## GaSe [P-6m2, No. 187], +1.2% [11-20] uniaxial strain
PBE+D3(BJ) results
energy difference ΔE with respect to the unstrained lattice: 0.826 meV per atom
longitudinal stress in uniaxial tension (+) or compression (−): 0.980 GPa

## YSc6InN8 [Pmm2, No. 25]
HSE06 results
calculated minimum direct energy gap: 1.342 eV

## AuFeTe2 [P-6m2, No. 187], P = 2 GPa
PBEsol results
density of electronic states g(E) within roughly 0.4 eV on either side of the Fermi level: 0.877 states/eV per atom
DOS spin polarization near E_F: -63.76 %
maximum atom-resolved spin moment: 2.868 Bohr magnetons

## α-Si3N4 [P31c, No. 159], +2.4% [0001] uniaxial strain
HSE06@PBE results
calculated band gap: 6.29 eV
measured: unstrained Si3N4 (P31c): optical gap = 5.6 eV (powder, diffuse reflectance edge)

## orthorhombic PtSi [Pnma, No. 62], (100) biaxial strain, ε_∥ = +3%, ε_⊥ = 0
PBEsol results
density of electronic states g(E) within roughly 0.2 eV on either side of the Fermi level: 0.252 states/eV per atom
energy difference ΔE with respect to the unstrained lattice: 33.90 meV per atom
average in-plane stress (tensile positive): 11.26 GPa

## CoCuGe2 [Pmn2_1, No. 31], (100) in-plane biaxial strain of -0.5%
SevenNet-0 (machine-learned potential) results
mean atomic volume: 13.9 A^3/atom

## SrPbZr2S6 [Pmm2, No. 25]
PET-MAD-S 1.6 (machine-learned potential) results
formation energy from the elements: -1.64 eV per atom

## parkerite-type Pd3Bi2Se2, (010) in-plane biaxial strain of +3%
PBE results
density of electronic states g(E) within roughly 0.4 eV on either side of the Fermi level: 0.325 states/eV per atom
energy difference ΔE with respect to the unstrained lattice: 9.074 meV per atom
average in-plane stress (tensile positive): 2.082 GPa

## MgZnO2 [P3m1, No. 156]
PBE0@PBE results
calculated band gap: 4.33 eV
measured: Mg0.5Zn0.5O (alloy): band gap = 4.5 eV (film, metastable solid solution)

## Mg2Zn [P-62m]
BLYP results
remark: doubtful: it includes the strain energy of another functional's geometry
formation energy from the elements: -0.05 eV per atom

## Cd3Hg2Zn2Te7 [R3m, No. 160], (0001) in-plane biaxial strain of +2.25%
PW91 results
energy difference ΔE with respect to the unstrained lattice: 7.490 meV per atom
average in-plane stress (tensile positive): 1.538 GPa

## AgCd2AlS4 [Pmn2_1, No. 31], (001) in-plane biaxial strain of +1%
MACE-MPA-0 (machine-learned potential) results
mean atomic volume: 24.4 A^3/atom